GeSi5C5Sn [P3m1], +0.8% biaxial strain in the (0001) plane by r2SCAN meta-GGA (remark: without LO-TO splitting) -> highest optical phonon frequency at Γ 874 cm-1
AlAsGa2P2 [Cm], +1.6% strain along the [100] axis, no transverse cell relaxation by r2SCAN meta-GGA (remark: without LO-TO splitting) -> highest optical phonon frequency at Γ 427 cm-1
AgAlCsF6 [C2], in the RbAgAlF6 lattice by DFT (PBEsol) (remark: without LO-TO splitting) -> highest optical phonon frequency at Γ 616 cm-1
AlCr3 [Fm-3m], in the Co3Al lattice by DFT (PBEsol) (remark: without LO-TO splitting) -> highest optical phonon frequency at Γ 442 cm-1
AgCu4Nb [F-43m], in the NbRuCu4 lattice by HSE06 hybrid DFT (remark: without LO-TO splitting) -> highest optical phonon frequency at Γ 386 cm-1
ZnAsSe2S [P-1] by MACE-MPA-0+D3(BJ) (machine-learned potential) (remark: without LO-TO splitting) -> highest optical phonon frequency at Γ 365 cm-1
Cs2LiAgThO4 [Cm], on the lattice of Rb2LiAgThO4 by DFT (PBEsol) (remark: without LO-TO splitting) -> highest optical phonon frequency at Γ 615 cm-1
Fe2NiPt [R-3m] by DFT (PBEsol) (remark: without LO-TO splitting) -> highest optical phonon frequency at Γ 268 cm-1
PbSeTe4Zn4 [R3m], in the CdZn4SeTe4 lattice by r2SCAN meta-GGA (remark: without LO-TO splitting) -> highest optical phonon frequency at Γ 229 cm-1
Ag2CdSnTe4 [I-42m] by DFT-LDA (remark: without LO-TO splitting) -> highest optical phonon frequency at Γ 182 cm-1
AgNiY2 [Amm2] by DFT (PBEsol) (remark: without LO-TO splitting) -> highest optical phonon frequency at Γ 188 cm-1
β-As2Te3 [R-3m], +0.8% biaxial strain in the (0001) plane by rVV10 (remark: without LO-TO splitting) -> highest optical phonon frequency at Γ 179 cm-1 [experiment: unstrained As2Te3 (R-3m): highest zone-centre phonon 198.3 cm⁻¹ (powder, 295 K, Raman scattering)]
W2VMo [Fm-3m], on the lattice of Nb2VMo by HSE06 hybrid DFT (remark: without LO-TO splitting) -> highest optical phonon frequency at Γ 274 cm-1
PbSnTe2 [Pmmn] by DFT (PBEsol) (remark: without LO-TO splitting) -> highest optical phonon frequency at Γ 106 cm-1 [experiment: Pb0.5Sn0.5Te (alloy, cubic rocksalt, Fm-3m): highest zone-centre phonon 29.04 cm⁻¹ (5 K, inelastic neutron scattering)]
HgPb2Se2Te [P-3m1] by DFT (PBEsol) (remark: without LO-TO splitting) -> highest optical phonon frequency at Γ 135 cm-1
FeNiPt2 [P4/mmm], -2.25% strain along the [001] axis, no transverse cell relaxation by r2SCAN meta-GGA (remark: without LO-TO splitting) -> highest optical phonon frequency at Γ 246 cm-1
IrV8 [I4/mmm] by SevenNet-l3i5 (machine-learned potential) (remark: without LO-TO splitting) -> highest optical phonon frequency at Γ 268 cm-1
CRu2 [Pnnm] by HSE06 hybrid DFT (remark: without LO-TO splitting) -> highest optical phonon frequency at Γ 632 cm-1
C5NNb3V3 [P4/mmm] by MACE-MPA-0 (machine-learned potential) (remark: without LO-TO splitting) -> highest optical phonon frequency at Γ 652 cm-1
Mg2ZnCdS4 [I-4] by DFT (PBEsol) (remark: without LO-TO splitting) -> highest optical phonon frequency at Γ 357 cm-1
ordered Sn2ZnS1.5Se1.5 [P3m1] by GAM (remark: without LO-TO splitting) -> highest optical phonon frequency at Γ 274 cm-1
pyrite-type PdN2 [Pa-3] by DFT (PBEsol) (remark: without LO-TO splitting) -> highest optical phonon frequency at Γ 1119 cm-1
Al4IrLa2Pd [Amm2] by PET-OMAD-S (machine-learned potential) (remark: without LO-TO splitting) -> highest optical phonon frequency at Γ 345 cm-1
GaTa [Cmcm] by DFT (PBEsol) (remark: without LO-TO splitting) -> highest optical phonon frequency at Γ 302 cm-1